First-principles data

* Al2Ga3InP6 in Cm, under biaxial strain of +1.6% in the (100) plane: HSE06@PBE calculated minimum direct energy gap 1.957 eV
* WGeO4 in P2_13: PBE formation energy -1.81 eV per atom
* ordered NbSe0.25Te1.75 in Pm: LDA average DOS within approximately ±0.4 eV of the Fermi level 0.552 states/eV per atom
* orthorhombic Cu2GeSe3 in Imm2: PBEsol volume per atom 21.3 Å³/atom; vs experimental value: Cu2GeSe3 (Cc): volume 21.48 Å³/atom (293 K, diffraction)
* MoMnS3 in P2_1/m: LDA (remark: not the ground state) net magnetization 0.34 μB/atom
* Ni2SrAs2 in I4/mmm, under biaxial strain of +2% in the (001) plane: PET-MAD-S 1.6 (machine-learned potential) volume per atom 18.3 Å³/atom
* SnAsSe3, free-standing 2D crystal, uniaxial strain εyy = +2.4%, y in-plane and ⊥ shortest lattice vector: r2SCAN CBM depth below vacuum 4.53 eV
* Lu3InS4 in Pm-3m: PBE volume per atom 20.9 Å³/atom
* InKS2 in R-3m: PBE me* 0.22 m_e
* dicalcium germanide (Ca2Ge) in Pnma, under biaxial strain of -1.5% in the (001) plane: r2SCAN strain energy 3.096 meV per atom, average of the two in-plane principal stresses (tension taken as positive) -1.110 GPa
* CrSi2 in P6422, at 4.5 GPa: PET-OMat-S+D3(BJ) (machine-learned potential) frequency of the lowest Γ-point optical mode (negative values denote imaginary frequencies) 219.8 cm⁻¹
* In2YN3 in Immm: PBEsol frequency of the lowest Γ-point optical mode (negative values denote imaginary frequencies) 123.0 cm⁻¹
* NiRu2HfSi4 in Pm, ε_[001] = -0.5%, uniaxial: PBEsol average DOS within approximately ±0.2 eV of the Fermi level 0.326 states/eV per atom, strain energy 0.177 meV per atom, applied uniaxial stress (σ > 0 for tension) -0.735 GPa
* MoW3Se7Te in P3m1: rev-vdW-DF2 me* 0.56 m_e
* iron(II) selenide (FeSe), free-standing 2D crystal, +3% in-plane biaxial strain: PET-OMat-S (machine-learned potential) strain energy 10.87 meV per atom, mean in-plane stress (σxx + σyy)/2 (negative in compression) 1.607 N/m
* infinite-layer CoCaO2 in P4/mmm: PBE lattice constant a 3.803 Å, cell parameter along the c axis 3.243 Å, crystal density 4.638 g/cm3, average distance from each atom to its closest neighbor 2.051 Å, shortest O–neighbor distance in the first coordination shell 1.901 Å, maximum first-shell O–neighbour separation r_max 1.901 Å
* SnHfO4 in P2/c: r2SCAN crystal density 8.298 g/cm3, average distance from each atom to its closest neighbor 2.038 Å, lattice constant a 4.815 Å, lattice parameter b 5.740 Å, cell parameter along the c axis 5.232 Å, β (conventional cell) 90.92 deg
* Fe2Sc3Ge3 in Cmcm: PBE net magnetization 0.00 μB/atom
* NbSnSr2O6 in P4/mmm: r2SCAN average DOS within approximately ±0.2 eV of the Fermi level 0.329 states/eV per atom
* TaMo in Cmmm, +2.25% biaxial strain in the (100) plane, other dimensions held: PBE+SOC average DOS within approximately ±0.2 eV of the Fermi level 0.781 states/eV per atom, mean Fermi velocity ⟨vF⟩ 6.030 10⁵ m/s
* InNbC2 in P63mc, on the lattice of InVC2: HSE06 calculated energy band gap 0.90 eV
* Al2RuLa3O9 in P4/mmm: SevenNet-l3i5 (machine-learned potential) VRH shear modulus G 66.33 GPa, Young's modulus (Voigt–Reuss–Hill average) 178.0 GPa, C11 293.7 GPa, C12 159.4 GPa, C13 126.9 GPa, C33 277.9 GPa
* ordered As2Se1.5S1.5, free-standing 2D crystal: PBE (remark: doubtful) CBM depth below vacuum 3.69 eV
* HgPbF3 in R3c: PBE formation energy -1.76 eV per atom